cubic yttrium sesquioxide (space group Ia$\bar{3}$), temperature: 300 by HSE -> lattice thermal conductivity along the most conductive direction at 300 K from the Boltzmann transport equation with HSE06 12.95 W m-1 K-1, κ$_L$,avg (300 K, isotopically pure, BTE, HSE06) 13.04 W m-1 K-1, HSE06-BTE ratio of four-phonon to total scattering for heat-conducting modes at T = 300 K 2.0 %, MFP below which phonons contribute 50% of κ$_{lat}$ at 300 K (HSE06, BTE) 126.5 nm, 300 K lattice thermal conductivity (LTC) along a from the Peierls–Boltzmann equation using HSE06 12.95 W m-1 K-1, HSE06-BTE κ$_l$ ∥ b at 300 K 12.95 W m-1 K-1; vs observed: thermal conductivity 13.6 W/(m K) (295 K)